1. Hg2AsCl (P3m1, no. 156): GGA-PBE (remark: doubtful) average Fermi velocity 3.102 10⁵ m/s
2. Zr2CN (R-3m, no. 166), -2.25% uniaxial deformation along [11-20], cell otherwise fixed: LDA computed bandgap energy 0.00 eV
3. Ta2VC3 (Immm, no. 71), +1.2% biaxial strain parallel to (100): GGA-PBEsol volume 10.5 A^3/atom
4. MnAl2Te4 (Fmm2, no. 42), -2.4% biaxial strain parallel to (001): GGA-PBEsol volume 29.4 A^3/atom
5. rutile VO2 (P42/mnm), +0.8% biaxial strain in the (001) plane: WC electronic DOS in a window of about ±0.2 eV centered on the Fermi energy 0.485 states/eV per atom, spin polarization near the Fermi level 89.63 %, maximum spin magnetic moment on a single atom 0.997 μB
6. KNaZn2F6 (Fm-3m, no. 225), ε_[001] = +1.5%, uniaxial: GGA-PBE ρ 3.681 g cm⁻³, average nearest-neighbor distance 2.217 Å, smallest first-neighbour distance of potassium 2.885 Å, maximum first-shell K–neighbour separation r_max 2.913 Å, average Poisson strain -0.394 %
7. tetragonal monostrontium ruthenate (I4/mcm, no. 140), ε_[100] = +2.4%, uniaxial: GGA-PBEsol electronic DOS in a window of about ±0.2 eV centered on the Fermi energy 0.584 states/eV per atom, spin polarization near the Fermi level -19.77 %, maximum spin magnetic moment on a single atom 1.059 μB, strain-induced change in total energy 3.836 meV per atom, longitudinal stress in uniaxial tension (+) or compression (−) 4.362 GPa; vs experiment: unstrained SrRuO3 (perovskite, Pnma): ordered moment 1.4 μB (for Ru, neutron diffraction)
8. LuIn3 (Pm-3m): r²SCAN lowest q = 0 optical phonon frequency ν_opt (minus sign if imaginary) 85.24 cm⁻¹
9. niobium(IV) telluride, two-dimensional crystal: GGA-PBEsol WF 5.05 eV
10. wurtzite magnesium telluride, ε_[0001] = +2.4%, uniaxial: MACE-MPA-0 (machine-learned potential) volume 34.8 A^3/atom; vs experiment: unstrained MgTe (P63mc): volume 32.42 Å³/atom (diffraction)
11. MnBiSbTe4, two-dimensional crystal, biaxial in-plane strain ε = +3.6%: GGA-PBE (remark: doubtful: the gap is so narrow that the bands may be inverted) electron effective mass m* 0.10 m₀
12. TaNb2P3 (P-3m1, no. 164): PET-OMAD-S (machine-learned potential) (remark: without LO-TO splitting) highest-frequency Γ mode without LO–TO splitting 377 cm⁻¹
13. GaScO3 (Cm, no. 8), +3.6% [001]/[010] shear strain: GGA-PBEsol computed lowest direct bandgap 2.873 eV
14. niobium(IV) sulfide, two-dimensional crystal, biaxial in-plane strain ε = +1%: r²SCAN DOS at the Fermi level 1.022 states/eV per atom, strain-induced change in total energy 2.847 meV per atom, mean in-plane stress (σxx + σyy)/2 (negative in compression) 1.502 N/m
15. PtNiTe2 (R3m, no. 160), +1% biaxial strain parallel to (0001): PBE+D3(BJ) unit cell dimension a 3.917 Å, unit-cell parameter c 18.72 Å, ρ 10.20 g cm⁻³, average nearest-neighbor distance 2.549 Å, smallest first-neighbour distance of tellurium 2.489 Å, maximum first-shell Te–neighbour separation r_max 2.619 Å
16. MgMnC2O6 (R-3, no. 148): GGA-PBEsol isotropic shear modulus μ (Hill approximation) 53.98 GPa, Young's modulus (Voigt–Reuss–Hill average) 139.3 GPa, elastic constant C11 231.8 GPa, elastic constant C12 85.70 GPa, elastic constant C13 67.88 GPa, elastic constant C33 133.8 GPa
17. indium gallium zinc oxide (Imma, no. 74), initial structure: Imma, form 1: GGA-PBEsol unit cell dimension a 6.048 Å, unit cell dimension b 6.187 Å, unit-cell parameter c 8.656 Å, ρ 6.437 g cm⁻³, average nearest-neighbor distance 2.022 Å, minimum pair distance r_min around Ga sites 1.995 Å; vs experiment: InGaZnO4 (amorphous): density 5.9 g/cm³ (film, X-ray reflectivity)
18. Ruddlesden-Popper Sr2SnO4 (I4/mmm): GGA-PBEsol (remark: without LO-TO splitting) highest-frequency Γ mode without LO–TO splitting 698 cm⁻¹
19. Hg4SSeTe2 (Cm, no. 8): PET-MAD-S 1.6 (machine-learned potential) volume 31.6 A^3/atom
20. Pt6GeSi2 (P-6, no. 174), -1.5% biaxial strain parallel to (0001): PET-OMat-S (machine-learned potential) volume 15.1 A^3/atom
21. LiMg2Zn (Fm-3m): LAK volume 18.1 A^3/atom
22. RbIF2 (R-3m, no. 166): SevenNet-0 (machine-learned potential) E_f -1.80 eV atom⁻¹
23. K3BaSe2Cl (P4/mmm, no. 123): rev-vdW-DF2 elastic constant C33 56.27 GPa, elastic constant C44 5.59 GPa, Poisson's ratio (Voigt–Reuss–Hill average) 0.268, polycrystalline longitudinal elastic wave velocity vl 3.625 km/s, transverse acoustic velocity vT in polycrystalline form 2.042 km/s, θD from the mean sound velocity 198.4 K
24. BaHfN2 (R3m, no. 160): GGA-PBEsol ρ 7.370 g cm⁻³, average nearest-neighbor distance 2.130 Å, unit cell dimension a 3.635 Å, unit-cell parameter c 20.31 Å, average distance from the N site to its first coordination shell 2.109 Å